First-principles data

Task: estimate the HSE06 result for Na3SCl [P63mc].
Answer: computed energy gap 3.5 eV

Q: What does r2SCAN+rVV10 give for Ba2ZnSb2 [Ibam]?
A: The computed energy gap is 0.6 eV.

Q: What does HSE06 give for rhombohedral KIO3 [R3m]?
A: The computed energy gap is 3.6 eV.
Experiment gives KIO3 (P1) an optical gap of 4.02 eV (single crystal, 298 K, optical absorption edge).

Q: What does DD-r2SCANH with spin-orbit coupling give for LiScMg2Sn2 [P-4m2]?
A: The computed energy gap is 0.9 eV.

Task: estimate the HSE06 result for CrVO4-type GaPO4 [Cmcm].
Answer: computed energy gap 5.4 eV
In the lab, GaPO4 (P3121) shows a band gap of 7.1 eV.

Task: estimate the HSE06 result for K3GaBr4 [Pm-3m].
Answer: computed energy gap 3.2 eV

Task: estimate the HSE06 result for Sr2TiGeO6 [Fm-3m].
Answer: computed energy gap 4.4 eV

Task: estimate the an optimally tuned hybrid with spin-orbit coupling result for BiI2Cl [C2/m].
Answer: computed energy gap 2.2 eV

Task: estimate the HSE06 result for TlSnTeBr [R3m].
Answer: computed energy gap 0.9 eV

Task: estimate the r2SCAN+U result for beryllium chromite [Pnma].
Answer: computed energy gap 3.0 eV

Q: What does r²SCAN give for orthorhombic NbO(PO4) [Pnma]?
A: The computed energy gap is 2.8 eV.

Task: estimate the HSE06 result for HfTe4Cl6 [P-1].
Answer: computed energy gap 1.6 eV

Task: estimate the HSE06 result for KCuS2 [Cmcm].
Answer: computed energy gap 1.5 eV

Q: What does r²SCAN give for RaRu2B2 [I4/mmm]?
A: The computed energy gap is 0.0 eV.

Task: estimate the HSE06 result for LiPaN2 [R-3m].
Answer: computed energy gap 3.0 eV

Task: estimate the HSE06 result for RbAu3Se2 [P-3m1].
Answer: computed energy gap 1.9 eV

Q: What does r2SCAN+rVV10 give for K3Ti2O4F3 [Fmm2]?
A: The computed energy gap is 2.2 eV.

Q: What does r²SCAN give for Cs2Na3(CN2)2(N3) [Fmmm]?
A: The computed energy gap is 3.3 eV.

Q: What does HSE06 give for ilmenite-type lithium metaarsenate?
A: The computed energy gap is 6.0 eV.

Q: What does r2SCAN+rVV10 give for Ca3PbSe4 [I4/mmm]?
A: The computed energy gap is 1.7 eV.

Q: What does r2SCAN+rVV10 give for Sr5La2O4F8 [P-1] (ISPIN = 1)?
A: The computed energy gap is 3.7 eV.

Q: What does HSE06 give for LiAlGeSe4 [I-4]?
A: The computed energy gap is 2.0 eV.

Q: What does r2SCAN+rVV10 give for NaIrS2 [Fd-3m]?
A: The computed energy gap is 1.6 eV.

Task: estimate the HSE06 result for Bi2InS4Cl [C2/m].
Answer: computed energy gap 2.4 eV